CdC6H9N9·3H2O (Cc): calculated and measured properties

Volume: calculated: r2SCAN+rVV10 8.8 Å³/atom | experiment: 9.57 Å³/atom (296 K, diffraction)